Computed values

Compound & Space group & Case & Method & Remark & Result & observed \\
\hline
ScAl$_{5}$N$_{6}$ & C2/m, monoclinic & substitutional sulfur on the nitrogen site (site 2 of 2), 1/18 substitution & HSEsol & - & calculated widest gap near the Fermi level 3.700 eV; calculated gap between filled and empty levels 0.000 eV & - \\
Ru4Ge3Si & R3 & neutral Ge-on-Si antisite, 32-atom cell & HSE06@PBE & - & calculated widest gap near the Fermi level 0.417 eV; calculated gap between filled and empty levels 0.417 eV & - \\
Pb$_{2}$TeS & R$\bar{3}$m, rhombohedral & substitutional oxygen on the sulfur site, 1/7 substitution & GGA-PBE & - & calculated widest gap near the Fermi level 0.335 eV; calculated gap between filled and empty levels 0.335 eV & - \\
CdZnS$_{2}$ & R3m, rhombohedral & - & PBE+D4 & - & calculated widest gap near the Fermi level 1.379 eV; calculated gap between filled and empty levels 1.379 eV & - \\
ZnI2O6 & P21 & - & HSE06@PBE & - & calculated widest gap near the Fermi level 4.749 eV; calculated gap between filled and empty levels 4.749 eV & optical gap = 3.9 eV (at room temperature, by optical absorption) \\
In3AlO6 & R3 & - & GGA-PBE & - & calculated widest gap near the Fermi level 1.567 eV; calculated gap between filled and empty levels 1.567 eV & - \\
HfZrGe$_{2}$O$_{8}$ & I$\bar{4}$, tetragonal & neutral oxygen interstitial, 24-atom supercell & r²SCAN & - & calculated widest gap near the Fermi level 4.592 eV; calculated gap between filled and empty levels 4.592 eV & - \\
In$_{2}$AlN$_{3}$ & P3m1, trigonal & - & HSE06@PBE & - & calculated widest gap near the Fermi level 1.318 eV; calculated gap between filled and empty levels 1.318 eV & - \\
4H-SiC & P63mc & - & PBE+D3 & - & calculated widest gap near the Fermi level 2.225 eV; calculated gap between filled and empty levels 2.225 eV & band gap = 3.2 eV (4H, 300 K) \\
In$_{2}$Sc$_{2}$Cd$_{2}$O$_{7}$N & Cm, monoclinic & close dopant pair & HSEsol & - & calculated widest gap near the Fermi level 1.242 eV; calculated gap between filled and empty levels 0.692 eV & - \\
GeSi$_{3}$O$_{8}$ & C2, monoclinic & - & GGA-PBE & - & calculated widest gap near the Fermi level 4.655 eV; calculated gap between filled and empty levels 4.655 eV & - \\
LiVO$_{3}$ & R$\bar{3}$, rhombohedral & substitutional lead on the lithium site, with 25% lead & rSCAN & - & calculated widest gap near the Fermi level 1.621 eV; calculated gap between filled and empty levels 0.000 eV & undoped LiVO3 (C2/c): band gap = 3.1 eV (powder, 295 K, diffuse reflectance) \\
Zn6SSe4Te & P3m1 & neutral Se vacancy (site 3 of 4), 36-atom cell & GGA-PBEsol & doubtful & calculated widest gap near the Fermi level 0.433 eV & - \\
double perovskite Ba2ScNbO6 & Fm-3m & - & WC & - & calculated widest gap near the Fermi level 2.685 eV; calculated gap between filled and empty levels 2.685 eV & - \\
BaTiSe$_{2}$H$_{2}$ & Pmm2, orthorhombic & - & HSE & - & calculated widest gap near the Fermi level 1.204 eV; calculated gap between filled and empty levels 1.204 eV & - \\
GaAl$_{5}$N$_{6}$ & Cm, monoclinic & substitutional carbon on the nitrogen site (site 1 of 6), with 16.7% carbon & r2SCAN+D3(BJ) & - & calculated widest gap near the Fermi level 2.814 eV; calculated gap between filled and empty levels 0.000 eV & - \\
Th$_{2}$SiGeO$_{8}$ & I$\bar{4}$m2, tetragonal & substitutional boron on the germanium site, 1/4 substitution & HSE06+D3(BJ) & - & calculated widest gap near the Fermi level 4.803 eV; calculated gap between filled and empty levels 1.165 eV; net spin moment of the cell 1 μB; largest spin moment on one atom 0.185 μB & - \\
InGaB2N4 & I-4 & neutral In-on-B antisite (site 2 of 2), 32-atom cell & HSE06@PBE & - & calculated widest gap near the Fermi level 3.456 eV; calculated gap between filled and empty levels 3.456 eV & - \\
SiGeO$_{4}$ & Cmmm, orthorhombic & neutral germanium antisite on the silicon site, 24-atom supercell & PBE0@PBE & - & calculated widest gap near the Fermi level 5.293 eV; calculated gap between filled and empty levels 5.293 eV & - \\
LiCu$_{3}$I$_{4}$ & P$\bar{4}$3m, cubic & substitutional bromine on the iodine site, 1/16 substitution & GFN1-xTB (tight binding) & - & calculated widest gap near the Fermi level 2.640 eV; calculated gap between filled and empty levels 2.640 eV & - \\
Zn$_{2}$SeS & P$\bar{4}$m2, tetragonal & neutral lithium interstitial, 32-atom supercell at +2% (001) epitaxial strain & PBE+D3(BJ) & - & calculated widest gap near the Fermi level 1.570 eV; calculated gap between filled and empty levels 0.000 eV & - \\
zincblende SnC & - & substitutional germanium on the carbon site, 1/16 substitution & HSE & - & calculated widest gap near the Fermi level 1.010 eV; calculated gap between filled and empty levels 1.010 eV & - \\
Sc5InN6 & Cmmm & - & r2SCAN0 & - & calculated widest gap near the Fermi level 2.415 eV; calculated gap between filled and empty levels 2.415 eV & - \\
GaSe & - & neutral gallium antisite on the selenium site in a sheet, 32-atom supercell & HSE & doubtful & calculated widest gap near the Fermi level 0.968 eV & - \\